r2SCAN run on wurtzite MgS in P63mc finished: hole mass (harmonic mean over directions) = 0.709 m_e, melting point = 1801 K; vs expt.: MgS (Fm-3m): melting point = 2226 °C
PBEsol run on MnNbP2 in P-3m1 finished: volume = 13.9 Å³/atom
MACE-MPA-0 (machine-learned potential) run on Pb6SiO8 in P63mc finished: formation energy = -1.62 eV/atom
SevenNet-0 (machine-learned potential) run on orthorhombic TiTaAl₄ in Imma finished: shear modulus (Hill average) = 24.98 GPa, Young's modulus (Hill average) = 69.78 GPa
PBEsol run on monoclinic La₂ScLuO₆ in Pm finished: calculated smallest direct gap = 3.575 eV
PBEsol run on monoclinic HfTaMoSi₆ in P2 finished: density = 7.961 g/cm³, mean distance to the nearest neighbour = 2.557 Å, lattice constant a = 4.757 Å, lattice constant b = 6.575 Å, lattice constant c = 4.781 Å, β of the conventional cell = 119.5 °
PBE run on monoclinic TiMo₂SnSe₈ in C2/m finished: calculated band gap = 0.00 eV
PBEsol run on orthorhombic Al₂AsSb in Pmn2₁ (remark: without LO-TO splitting) finished: highest zone-center phonon frequency = 359 cm-1
r2SCAN run on moganite (SiO₂), uniaxial strain ∥ [001]: -1% finished: volume = 12.5 Å³/atom; vs expt.: unstrained SiO2 (C2/c): volume = 12.67 Å³/atom (298 K, diffraction)
PBEsol run on Cs2LiGaH4F2 in C2/m finished: lattice constant a = 10.62 Å, lattice constant b = 6.020 Å, lattice constant c = 4.957 Å, density = 4.031 g/cm³, mean distance to the nearest neighbour = 2.047 Å, β of the conventional cell = 90.86 °
PBEsol run on tetragonal CoCuAl₂ in P4/mmm finished: density of states within about 0.2 eV of the Fermi level = 0.461 states/eV per atom, mean Fermi velocity = 4.874 10⁵ m/s, spin polarisation near the Fermi level = 1.73 %, largest spin moment on one atom = 0.369 μB
PBE run on orthorhombic Ag₃Zn₃Sn₂ in Pmm2 finished: formation energy = 0.05 eV/atom
MACE-MPA-0 (machine-learned potential) run on cubic MgAl₂ in Fd-3m finished: lowest optical phonon at the zone centre (negative if imaginary) = 113.0 cm⁻¹
r²SCAN+rVV10 run on PbGeAs2 in R3m finished: density of states within about 0.2 eV of the Fermi level = 0.105 states/eV per atom
r2SCAN run on rhombohedral AlBP₂ in R3m finished: calculated band gap = 0.86 eV
PBEsol run on tetragonal LaYAl₂O₆ in I-42m, under 1.5 GPa pressure finished: mean electron effective mass = 0.62 m_e
revPBE run on Cu3Au-type PdCu₃ finished: density of states within about 0.2 eV of the Fermi level = 0.379 states/eV per atom, mean Fermi velocity = 6.252 10⁵ m/s
PBEsol run on monoclinic InSc₃O₆ in Cm finished: volume = 12.2 Å³/atom
PBE run on orthorhombic Sr₂RhO₂S₂ in Imm2, (001)-plane biaxial strain: +3% finished: volume = 19.5 Å³/atom
r2SCAN run on monoclinic MgCdZn₄O₆ in P2/m, (001)-plane biaxial strain: -1.6% finished: volume = 10.1 Å³/atom
SevenNet-l3i5 (machine-learned potential) run on Y2Fe2AlSb in Amm2 finished: shear modulus (Hill average) = 39.04 GPa, Young's modulus (Hill average) = 102.2 GPa, Poisson's ratio (Hill average) = 0.309, longitudinal speed of sound in a polycrystal = 4.879 km/s, transverse speed of sound in a polycrystal = 2.566 km/s, elastic Debye temperature = 312.4 K
r2SCAN run on Zn₂SiO₄-II, (001)-plane biaxial strain: +0.75% (remark: doubtful) finished: hole mass (harmonic mean over directions) = 2.740 m_e
LDA run on wurtzite GaAs in P63mc finished: bulk modulus = 74 GPa; vs expt.: GaAs (F-43m): bulk modulus = 76 GPa (polycrystal, 298 K)
PBE run on monoclinic KScCd₂F₈ in Cm, uniaxial strain ∥ [010]: -0.75% finished: longest distance from Sc to its first shell of neighbours = 2.072 Å